crystal & space group & case & theory & remark & E$_f$ [eV/atom] & measured \\
\hline
A15 Mo$_3$Ga & - & - & r²SCAN & - & -0.19 & formation enthalpy = -66.4 kJ/mol (powder, high-temperature direct synthesis calorimetry) \\
orthorhombic Fe$_2$Co$_3$Pt & Cmmm & - & GGA-PBEsol & - & 0.00 & - \\
tetragonal Ni$_2$CuAl$_2$ & I4/mmm & - & GGA-PBEsol & - & -0.40 & - \\
cubic Li$_8$Se$_3$O & Pm$\bar{3}$m & - & RPBE & - & -1.24 & - \\
monoclinic Na$_2$H$_2$OTe & Pm & - & LDA & - & -0.96 & - \\
monoclinic Zr$_2$TiN$_3$ & P2/m & - & LDA & doubtful: it includes the strain energy of another functional's geometry & -2.13 & - \\
rhombohedral Ga$_3$Al$_2$N$_4$As & R3m & - & GGA-PBE & - & -0.55 & - \\
hexagonal LuNi$_5$ & P6/mmm & - & GGA-PBE & - & -0.32 & - \\
MoTe2 & - & sheet & r2SCAN+rVV10+SOC & - & -0.21 & - \\
Pt4S4SeTe3 & R3m & - & rSCAN & doubtful: it includes the strain energy of another functional's geometry & -0.42 & - \\
Hf2Ta2NbC5 & R-3m & - & SevenNet-l3i5 (machine-learned potential) & - & -0.79 & - \\
orthorhombic Mg$_3$CdCu$_4$O$_8$ & Amm2 & - & GGA-PBE & - & -1.33 & - \\
CuIn & Imma & - & r²SCAN & - & 0.09 & - \\
trigonal Re$_4$Se$_5$Te$_3$ & P3m1 & - & PBE+D3(BJ) & - & 0.03 & - \\
tetragonal Ge$_2$CO$_2$ & I$\bar{4}$m2 & - & LDA & - & -0.83 & - \\
monoclinic InP$_2$N$_3$ & Cm & - & PET-OMAD-S (machine-learned potential) & - & -0.29 & - \\
orthorhombic Pb$_2$ZrSnO$_6$ & Amm2 & - & SevenNet-l3i5 (machine-learned potential) & - & -1.90 & - \\
trigonal Cd$_3$Zn$_3$S$_5$Se & P3m1 & - & MS2 & doubtful: it includes the strain energy of another functional's geometry & -0.68 & - \\
monoclinic Ru$_2$PS$_2$Br & P2$_1$ & - & GGA-PBEsol & doubtful: it includes the strain energy of another functional's geometry & -0.46 & - \\
GaAlN2 & P2/m & - & PBE+D3(BJ) & doubtful: it includes the strain energy of another functional's geometry & -0.71 & - \\
TaMnB2 & Amm2 & - & optB88-vdW & doubtful: it includes the strain energy of another functional's geometry & -0.52 & - \\
SrTiRu2Si2 & P4mm & - & GGA-PBE & - & -0.49 & - \\
tau-boride Zr$_2$Ni$_{21}$B$_6$ & - & - & GGA-PBE & - & -0.38 & - \\
tetragonal BaPd$_2$P$_2$ & I4/mmm & C2/m before relaxation & MACE-MPA-0 (machine-learned potential) & - & -0.77 & - \\